First-principles data

According to revTPSS, L11 NiCu [R-3m] has an average volume per atom of 10.7 Å3/atom. According to r2SCAN meta-GGA, α-ThSi2-type lanthanum digermanide has an average volume per atom of 24.1 Å3/atom. According to B3LYP, ZnMgO$_{2}$ [P3m1] has an average volume per atom of 12.1 Å3/atom. At the r2SCAN meta-GGA level, Na$_{2}$Cs$_{2}$B$_{10}$O$_{17}$ [C2/c] shows an average volume per atom of 12.3 Å3/atom. Experiment gives it a volume of 12.22 Å³/atom (diffraction).